First-principles data

Task: estimate the r2SCAN result for hydrogen in an interstitial position (H_i) in NbMo3B5 (niobium molybdenum boride) (space group Cmcm, orthorhombic).
Answer: volume that one added H atom takes up 2.7 Å³

Task: estimate the the study of a defect (r²SCAN+rVV10, against HSE06's band edges) result for a substitutional germanium impurity at the indium site (Ge_In) in MgInSnAs3 (magnesium indium tin arsenide) (space group Imm2, orthorhombic).
Answer: defect's formation energy in mid-gap, under the growth that favours it -0.07 eV

In the lab, NbRhSn (F-43m) shows a volume of 19.21 Å³/atom (diffraction).
Task: estimate the r²SCANh result for half-Heusler NbRhSn.
Answer: volume 19.4 Å³/atom

Task: estimate the r²SCAN+U result for O20SiV7 (space group P-1, triclinic).
Answer: density 2.87 g/cm³ and energy above competing phases 92 meV/atom